Simulation summary

compound  symmetry  functional  result  measured
AsNb2P  Pc  PBE  a 4.824 angstrom; b 4.823 angstrom; lattice parameter c 6.269 angstrom  -
Ga3Ti5  P6_3/mcm  PBEsol  a 7.541 angstrom; lattice parameter c 5.225 angstrom  a = 7.604, c = 5.288 Å (diffraction)
CaCuP  P63/mmc  r²SCAN  a 4.013 angstrom; lattice parameter c 7.904 angstrom  a = 4.06, c = 7.811 Å (powder XRD)
Ga2AlSb3  Imm2  PBEsol  a 4.338 angstrom; b 13.00 angstrom; lattice parameter c 6.116 angstrom; calculated density 5.120 g cm⁻³; mean nearest-neighbour distance 2.648 angstrom; shortest interatomic contact 2.646 angstrom  -